NbS3 [P21/m]
functional: r²SCAN+rVV10
E_form: -0.92 eV atom⁻¹

LaAlSi2 (lanthanum aluminum silicide) [P-3m1, No. 164]
functional: r2SCAN meta-GGA
volume per atom: 21.7 Å³ per atom
lab value: volume = 21.80 Å³/atom (diffraction)

MgPt2Sn3 intermetallic [P-4m2, No. 115], (112) slab
functional: r2SCAN meta-GGA
surface formation energy: 0.91 J m⁻²

Al2P2SZn [Pca21, No. 29]
functional: r2SCAN meta-GGA
density: 2.92 g/cm³
signed distance to the hull of all other phases (positive above): 7 meV/atom
crystal binding energy relative to isolated atoms: 3.89 eV atom⁻¹